Calculated properties

formula; space group; functional; energy of formation [eV per atom]; measured
Mn₃O₂S; C2/m, #12; r²SCAN; -1.58; -
Al₂ZrS₅; I-4m2, #119; r2SCAN+rVV10; -1.44; -
MnBr₂; P-3, #147; r2SCANh; -1.34; MnBr2 (P-3m1): formation enthalpy -92 kcal/mol, or -1.33 eV/atom (298 K, from Mn(s) and liquid Br2, evaluated from literature data)
Cu₃CdSbS₅; P2₁, #4; r2SCAN+rVV10; -0.37; -
ZrFe₄P₂; P4₂/mnm, #136; r²SCAN; -0.62; -
BiSbSe₄; R-3m, #166; r2SCAN+rVV10; -0.17; -
BaGeTeO6; P312; r²SCAN; -1.96; -
HfSi₂O₆; C2/c, #15; r²SCAN; -3.26; -
YSi₂N₃; Amm2, #38; r²SCAN; -1.37; -
MnCo2Ir; P4/nmm; r²SCAN; -0.20; -
LaCoO₃; C2/c, #15; HSE06; -2.46; LaCoO3 (R-3c): formation enthalpy -1232 kJ/mol (powder, 298.15 K, acid solution calorimetry)
Mg₂TaN₃; Immm, #71; B3LYP; -1.22; -
Re₂Si; Pnma, #62; r²SCAN; -0.23; -
CaFeC₂; Cc, #9; r²SCAN; -0.05; -
Zn₂MoSiN₄; Pc, #7; r²SCAN; -0.65; -
Mg2SnMoSe6; P1; r2SCAN+rVV10; -0.89; -